DFT results

Formula & Space group & Case & Theory & Remark & Result & observed \\
\hline
GaTaC$_2$ & P6$_3$mc & - & PBEsol & without LO-TO splitting & highest-frequency Γ mode without LO–TO splitting 831 1/cm & - \\
NiAs-type CrSe & P63/mmc & +5.4% shear strain between [1-100] and [0001] & PBEsol & not the ground state & magnetic moment per atom 1.90 μB/atom & - \\
Y3Ga2Al3N8 & P3m1 & - & PBE & - & E$_f$ -1.01 eV/atom & - \\
Rh$_5$B$_4$ & P6$_3$/mmc & at a pressure of 6 GPa & PBEsol & - & lattice constant a 3.303 angstrom; lattice parameter c 19.93 angstrom; density 9.840 g cm⁻³; nearest-neighbor distance averaged over all atoms 2.110 angstrom; shortest B–neighbor distance in the first coordination shell 2.060 angstrom; d$_{max}$ from B to its first coordination shell 2.264 angstrom & Rh5B4 (P63/mmc) at ambient pressure: a = 3.306, c = 20.394 Å (diffraction); Rh5B4 (hexagonal, P63/mmc) at ambient pressure: density = 9.6 g/cm³ (theoretical density from lattice) \\
ordered W$_{0.5}$Mo$_{0.5}$Te$_2$ & P$\bar{6}$m2 & - & PBEsol+D3(BJ) & - & E$_f$ -0.20 eV/atom & - \\
BaSr$_2$Zr$_3$O$_9$ & Cmmm & - & PBE & doubtful & hole conductivity effective mass (directional harmonic mean) 1.288 m_e & - \\
Pd$_4$FePt$_3$ & I4/mmm & - & PET-OMat-S (machine-learned potential) & - & G$_{Hill}$ 58.12 GPa; Young's modulus (Voigt–Reuss–Hill average) 155.9 GPa; elastic stiffness constant C$_{11}$ 265.7 GPa; elastic stiffness constant C$_{12}$ 92.96 GPa; elastic stiffness constant C$_{13}$ 137.1 GPa; elastic stiffness constant C$_{33}$ 209.2 GPa & - \\
Ag$_7$In$_3$ & P3m1 & (0001) biaxial strain, ε = -0.75% & LDA & - & density of states within about 0.2 eV of the Fermi energy 0.311 states/eV per atom; half-trace of the in-plane stress tensor (compression negative) -1.457 GPa & - \\
AlB2-type YB2 & P6/mmm & +2.4% biaxial strain in the (0001) plane & PET-OMat-S (machine-learned potential) & - & strain energy 13.87 meV per atom; half-trace of the in-plane stress tensor (compression negative) 7.699 GPa & - \\
Fe$_7$Ru & P$\bar{6}$m2 & at a pressure of 8 GPa & r²SCAN & doubtful & lattice constant a 4.917 angstrom; lattice parameter c 3.872 angstrom; density 10.08 g cm⁻³; nearest-neighbor distance averaged over all atoms 2.386 angstrom; shortest Fe–neighbor distance in the first coordination shell 2.365 angstrom; d$_{max}$ from Fe to its first coordination shell 2.551 angstrom & - \\
CoB & Pnma & - & PBE & - & density 7.482 g cm⁻³; nearest-neighbor distance averaged over all atoms 1.961 angstrom; lattice constant a 5.161 angstrom; unit cell dimension b 3.063 angstrom; lattice parameter c 3.916 angstrom; average of the 7 shortest interatomic distances from the Co site 2.112 angstrom & density = 7.32 g/cm³ (theoretical density), a = 5.25, b = 3.042, c = 3.956 Å (powder X-ray diffraction, on the paper's own axes) \\
cubic BaZrO3 & Pm-3m & +1.5% uniaxial strain along [001] & r²SCAN & - & effective mass of electrons 0.52 m_e & - \\
In4NP3 & R3m & -1% uniaxial strain along [1-100] & PBE & - & mean atomic volume 23.7 A^3/atom & - \\
Cs2AlGaS4 & C2 & -1.2% biaxial strain in the (001) plane & PET-OMat-S (machine-learned potential) & - & mean atomic volume 32.2 A^3/atom & - \\
tetradymite-type Sb$_2$SeTe$_2$ & - & uniaxial [11$\bar{2}$0] strain of +3% & PBE+D3(BJ) & without LO-TO splitting & highest-frequency Γ mode without LO–TO splitting 176 1/cm & unstrained Sb2SeTe2 (rhombohedral tetradymite-type, R-3m): highest zone-centre phonon = 168 cm⁻¹ (300 K, polarised micro-Raman) \\
SiO2 & P1 & - & PBEsol & doubtful & hole conductivity effective mass (directional harmonic mean) 4.667 m_e & - \\
hexagonal FeGe & P6/mmm & without spin polarization & r²SCAN & doubtful & density of states within about 0.4 eV of the Fermi energy 1.454 states/eV per atom & - \\
CdMgSSe & P3m1 & - & PBE & - & density 3.886 g cm⁻³; nearest-neighbor distance averaged over all atoms 2.525 angstrom; lattice constant a 4.229 angstrom; lattice parameter c 6.834 angstrom; average of the 4 shortest interatomic distances from the Mg site 2.555 angstrom & - \\
LiBiO$_3$ & R$\bar{3}$c & - & mBJ & - & effective mass of electrons 0.67 m_e & - \\
Ru$_2$Ge$_3$ & P$\bar{3}$m1 & - & r²SCAN & doubtful: it includes the strain energy of another functional's geometry & E$_f$ -0.08 eV/atom & - \\
delta-WN & P$\bar{6}$m2 & - & PBEsol & - & mean atomic volume 10.0 A^3/atom & volume = 10.23 Å³/atom (diffraction) \\
SrSnTe3 & P63/mmc & - & rSCAN & doubtful: it includes the strain energy of another functional's geometry & E$_f$ -0.59 eV/atom & - \\
PbBr2 & P42/mnm & - & LAK & - & effective mass of electrons 0.54 m_e & - \\
cubic perovskite PbSnO$_3$ & - & at a pressure of 3 GPa & HSE06 & - & calculated band gap 2.98 eV & PbSnO3 (Fd-3m) at ambient pressure: band gap = 2.8 eV (powder, UV-vis diffuse reflectance) \\